Calculated properties

- L12 TiAl3, -0.75% biaxial strain in the (001) plane: DFT (r2SCAN) average volume per atom 15 Å^3/atom
- rubidium potassium tin chloride RbKSnCl6 (space group I-4): hybrid DFT (HSE06) average volume per atom 30 Å^3/atom
- Rh4Pt6NiRu intermetallic (space group P-1), on the lattice of Rh4Co6NiRu: DFT-PBEsol D(E) averaged from about 0.4 eV below to about 0.4 eV above E_F 1.167 states/eV per atom
- C18H12Br4 (space group P-1), at 6 GPa: r2SCAN+D3(BJ) unit-cell parameter a 6.271 Å, b-axis lattice constant 6.821 Å, c-axis length 8.509 Å, density ρ 2.730 g/cm³, ⟨d_NN⟩ 1.228 Å, shortest center-to-vertex distance in the C coordination polyhedron 1.075 Å
- cesium lithium zinc sulfide CsLiZnS2 (space group I-4m2): PBEsol0 theoretical bandgap 4.5 eV
- Pb2Hg3SSe4 (space group R3m): DFT (r2SCAN) (remark: doubtful: the cells may differ in a second way, such as a distortion that only some of them made, so their differences needn't come from the stated change) average volume per atom 29 Å^3/atom
- Sn2GeTeSe3 (space group P1), P1 order with 46% unlike pairs: hybrid DFT (HSE06) theoretical bandgap 0.0 eV
- PdNi6Sn4 (space group P3m1): MACE-MPA-0 (machine-learned potential) lowest zone-centre optic mode frequency (negative when imaginary) 44.83 1/cm
- MgScAl6 intermetallic (space group P4/mmm), +0.5% biaxial strain in the (001) plane: PET-OMAD-S (machine-learned potential) average volume per atom 17 Å^3/atom
- B7N4P3 (space group I-4m2), +3% uniaxial strain along [100]: GFN1-xTB (tight binding) average volume per atom 8 Å^3/atom
- MnFe2Al3 (space group Cmmm), at 4 GPa: DFT-PBEsol unit-cell parameter a 3.993 Å, b-axis lattice constant 12.06 Å, c-axis length 2.895 Å, density ρ 5.899 g/cm³, ⟨d_NN⟩ 2.443 Å, shortest center-to-vertex distance in the Mn coordination polyhedron 2.466 Å
- NbPt3 intermetallic (space group I4/mmm), +2.4% biaxial strain in the (001) plane, other dimensions held: DFT (LDA) (remark: doubtful: the average over energy may be far from the value at the Fermi level itself, and can even change the other way) D(E) averaged from about 0.2 eV below to about 0.2 eV above E_F 0.534 states/eV per atom
- ZnNi2Br6 (space group P-31m), on the lattice of CdNi2Br6: hybrid DFT (HSE06) magnetization M 0.4 μB/atom
- cesium sodium chromium fluoride Cs2NaCrF6 (space group Fm-3m): MACE-MPA-0 (machine-learned potential) shear modulus (VRH average) 18.86 GPa, Hill-averaged Young's modulus 48.05 GPa, elastic constant C11 52.88 GPa, elastic constant C12 26.70 GPa, elastic constant C44 24.09 GPa, Poisson's ratio (Hill) 0.274
- NbC (space group Fm-3m), on the lattice of HfC: DFT-PBEsol D(E) averaged from about 0.2 eV below to about 0.2 eV above E_F 0.407 states/eV per atom, mean magnitude of the group velocity on the Fermi surface 7.481 10⁵ m/s, shear modulus (VRH average) 159.5 GPa, Hill-averaged Young's modulus 377.1 GPa, elastic constant C11 430.1 GPa, elastic constant C12 81.70 GPa; vs experiment: unstrained NbC (Fm-3m): shear modulus = 167 GPa (average shear modulus), Young's modulus = 580 GPa; unstrained NbC (rock salt, Fm-3m): C11 = 620 GPa (single crystal), C12 = 200 GPa (single crystal)
- tantalum niobium carbide Ta2Nb2C5 (space group Cm), -2.4% biaxial strain in the (001) plane: PET-OMat-S (machine-learned potential) strain energy per atom 25.78 meV per atom, average in-plane stress (tensile positive) -14.57 GPa
- barium gadolinium selenide BaGd2Se3 (space group C2/m), +0.8% biaxial strain in the (100) plane: DFT (r2SCAN) D(E) averaged from about 0.4 eV below to about 0.4 eV above E_F 0.586 states/eV per atom, maximum local spin moment 7.117 Bohr magnetons, strain energy per atom 1.161 meV per atom, average in-plane stress (tensile positive) 0.802 GPa
- C6H4F8N2O6 (space group P-1), at 1 GPa: r2SCAN+D3(BJ) (remark: doubtful) hole effective mass (harmonic mean over directions) 4.431 m_e
- GaAl2B2Sb5 (space group R3m), R3m order with 20% unlike pairs: DFT-PBEsol average volume per atom 24 Å^3/atom
- Mg2Zn5S7 (space group R3m): HISS theoretical bandgap 4.1 eV
- In6N3PAs2 (space group P3m1): DFT-PBEsol D(E) averaged from about 0.4 eV below to about 0.4 eV above E_F 0.132 states/eV per atom
- Ru2Ni4CoCu intermetallic (space group C222): MACE-MPA-0 (machine-learned potential) lowest zone-centre optic mode frequency (negative when imaginary) 106.3 1/cm
- ordered In0.5Al1.5O3 (space group C2/m): DFT-PBEsol average volume per atom 11 Å^3/atom
- beta-LiVPO5: DFT (r2SCAN) magnetization M 0.1 μB/atom
- CoCu5 intermetallic (space group C2/m), on the lattice of CoNi5: OFR2 theoretical bandgap 0.0 eV
- Ac2SeH4 (space group R-3m): mBJ (remark: doubtful) hole effective mass (harmonic mean over directions) 1.406 m_e
- silver mercury gallium telluride AgHg2GaTe4 (space group I-4): TASK electron effective mass m* 0.04 m_e
- C4H12Cl2PtS2 (space group P21/c), at 1.5 GPa: DFT (LDA) (remark: doubtful) electron effective mass m* 1.41 m_e
- Mg2As2O7 (space group P-1): r2SCAN-L average volume per atom 12 Å^3/atom; vs experiment: Mg2As2O7 (C2/m): volume = 11.77 Å³/atom (diffraction)
- MnIr4CuCd2 intermetallic (space group P4/mmm): PBEsol+DMFT max. long-lived d moment (PM state) 3.359 Bohr magnetons, highest instantaneous on-site magnetic moment of the d electrons 3.564 Bohr magnetons
- tantalum molybdenum oxide Ta2MoO8 (space group Cmm2): v2-sregTM hole effective mass (harmonic mean over directions) 2.413 m_e, optical transition energy (median) 5.279 eV
- TiTaCo5Pt intermetallic (space group Pmm2): EAM (force field) lowest zone-centre optic mode frequency (negative when imaginary) 96.59 1/cm